DFT results

formula & space group & system & experiment & theory & result \\
\hline
K2PtH4 & P4/mmm, no. 123 & - & - & HSE06 & computed band gap 2.30 eV \\
Ca3In2O4 & P-3m1, no. 164 & - & - & r²SCAN & bulk modulus 39 GPa \\
Cs2CdGeTe4 & C2, no. 5 & - & - & r²SCAN+rVV10 & computed band gap 1.42 eV \\
ZrTaN3 & R-3 & wavelength: 355, thickness: 2000, diameter: 80, bias: 5, gap: HSE06, bands: semilocal & - & HSE06, with r²SCAN's spin-orbit correction & computed band gap in the photodiode 2.65 eV \\
ThCr2Si2-type SrPd2Sb2 & I4/mmm, no. 139 & - & - & PBEsol, harmonic & lowest optical phonon at Γ (negative if imaginary) by PBEsol -42 cm⁻¹; highest phonon at Γ without the LO shift by PBEsol 180 cm⁻¹; lowest phonon among the waves that double the cell (negative if imaginary) by PBEsol -37 cm⁻¹; most imaginary phonon (negative, or 0 if there is none) by PBEsol -42 cm⁻¹; top of the phonon spectrum by PBEsol 188 cm⁻¹ \\
Na2CuTiO4 & P-1, no. 2 & - & - & r²SCAN+U, with HSE06's ε∞ & static dielectric constant 20.1 \\
Ba5Bi6O18 & R3m & - & - & r²SCAN & formation energy -1.80 eV/atom \\
K2MgHgCdTe4 & I222, no. 23 & - & - & r²SCAN+rVV10 & density 4.95 g/cm³; energy above competing phases 22 meV/atom; cohesive energy 2.57 eV/atom \\
RbBa2Bi2O7 & I4/mmm & (101) surface & - & r²SCAN & surface energy 0.62 J/m2 \\
Li3CaSbO5 & P-1, no. 2 & - & - & r²SCAN & volume 10.9 Å³/atom \\
CaTa2O6 & Pnma & - & volume = 12.41 Å³/atom (diffraction) & r²SCAN & volume 12.4 Å³/atom \\
TiPd3Pt4 & I4/mmm & (114) surface & - & r²SCAN & surface energy 1.74 J/m2 \\
TiTaRu2 & Fm-3m, no. 225 & - & - & PBEsol & volume 14.8 Å³/atom \\
PrNi2B2C & I4/mmm, no. 139 & - & - & r²SCAN & volume 11.4 Å³/atom \\
Fe3Pt2 & I4/mmm & - & - & r²SCAN & volume 13.6 Å³/atom \\
NaAgGaAlO4 & P21, no. 4 & - & - & r²SCAN+rVV10, without spin-orbit coupling, over all directions & electron effective mass 0.39 m_e \\
ZnGa3GeP5 & C2221, no. 20 & - & - & r²SCAN & shear modulus 57 GPa; Young's modulus 140 GPa \\
MgZnTi2O6 & R3, no. 146 & - & - & r²SCAN & shear modulus 81 GPa; Young's modulus 211 GPa \\
Pt2ZrO6 & P42/mnm, no. 136 & - & - & HSE06 & computed band gap 2.08 eV \\
Dy2ZnTiO6 & Pm & - & - & r²SCAN & density 6.86 g/cm³; energy above competing phases 71 meV/atom \\
Li3In2AlTe6 & I-42d & - & - & r²SCAN & bulk modulus 27 GPa \\
Si3(BO3)4 & I-43d, no. 220 & - & - & HSE06 & magnetic moment 0.00 μB/atom \\
MgGaAlO4 & Imma, no. 74 & - & - & HSE06 & computed least direct gap 5.35 eV; computed band gap with spin-orbit coupling 5.35 eV \\
Hg2CdZnTe4 & I-42m, no. 121 & temperature: 600, bands: hse06, carriers: holes, doping: 19 & - & AMSET without the carriers' screening of phonons (r²SCAN's bands fitted to HSE06's, with spin-orbit coupling) & Seebeck coefficient with 10¹⁹ holes per cm³ at 600 K by AMSET 357 μV/K; peak power factor with holes at 600 K by AMSET 12.5 μW/(cm K²); peak power factor with holes at 600 K by AMSET along the best axis 12.9 μW/(cm K²); ratio of the best axis's peak power factor with holes at 600 K by AMSET to the worst axis's at that doping 1.1; peak figure of merit with holes at 600 K for an assumed lattice 0.52 \\